Computed values

AlN in F-43m / optB86b-vdW / volume: 10.6 Å³/atom [measured: AlN (P63mc): volume 10.43 Å³/atom (diffraction)]
aluminum sulfide Al$_{2}$S$_{3}$ in Cc / HSE06@PBE / computed band gap: 3.96 eV [measured: Al2S3 (P61): band gap 4.1 eV]
Sr-Ca compound SrCa$_{3}$ in Pm-3m / PET-OMAD-S (machine-learned potential) / volume: 43.1 Å³/atom
Pt-Ga compound Pt$_{2}$Ga$_{3}$ in P-3m1 / DFT-PBEsol / density of states within about 0.2 eV of the Fermi level: 0.228 states/eV per atom / Drude plasma energy (mean over directions): 5.182 eV / Drude plasma energy (in the basal plane): 5.667 eV / Drude plasma energy (along c): 4.042 eV / resistivity times mean free path, ρλ (mean over directions): 16.77 10⁻¹⁶ Ω m² / resistivity times mean free path, ρλ (in the basal plane): 14.44 10⁻¹⁶ Ω m²
C54-TiSi$_{2}$, at 12 GPa / DFT (LDA) / volume: 12.6 Å³/atom [measured: TiSi2 (Fddd) at ambient pressure: volume 14.14 Å³/atom (diffraction)]
TiSiC$_{2}$ in P-4m2, in the unit cell of GeSiC$_{2}$ / AM05 / electron effective mass: 0.50 m_e
magnesium cadmium telluride Mg$_{3}$CdTe$_{4}$ in Cm / DFT-PBEsol / formation energy: -0.71 eV/atom
rocksalt NbC in Fm-3m, under uniaxial strain of -0.75% in the [001] direction / MEAM (force field) / volume: 11.8 Å³/atom [measured: unstrained NbC (Fm-3m): volume 11.16 Å³/atom (diffraction)]
AgAl3 in R-3m / EAM (force field) / volume: 16.6 Å³/atom
tetragonal PtS, at 12 GPa / DFT-PBEsol / shear modulus (Hill average): 23.78 GPa / Young's modulus (Hill average): 68.62 GPa / elastic constant C11: 257.8 GPa / elastic constant C12: 105.9 GPa / elastic constant C13: 205.1 GPa
3C-GaP, ε$_{biax}$ = +1.5% in the (001) plane / rSCAN (remark: doubtful: the k-points may have missed a band edge, or a crossing of bands) / electron effective mass: 0.31 m_e [measured: GaP (F-43m): electron mass 0.25 m_e (n-type, cyclotron mass, B along [100], pulsed-field cyclotron resonance)]
Al-Cu compound Al$_{2}$Cu in P-3m1 / DFT-PBE / density of states within about 0.2 eV of the Fermi level: 0.270 states/eV per atom / mean Fermi velocity: 9.386 10⁵ m/s
In4P3As in R3m / DFT-PBEsol / elastic Debye temperature: 278.5 K
lithium barium arsenide LiBaAs in P6$_{3}$/mmc / DFT (LDA) / volume: 25.7 Å³/atom
niobium vanadium boride NbVB in P3m1 / PET-OMAD-S (machine-learned potential) (remark: doubtful: the cell is unstable against strain in DFT) / elastic constant C44: 67.93 GPa / Poisson's ratio (Hill average): 0.310 / longitudinal speed of sound in a polycrystal: 6.435 km/s / transverse speed of sound in a polycrystal: 3.376 km/s / elastic Debye temperature: 480.1 K
CoCuIn2 in Fm-3m / PET-OMat-S (machine-learned potential) / formation energy: 0.15 eV/atom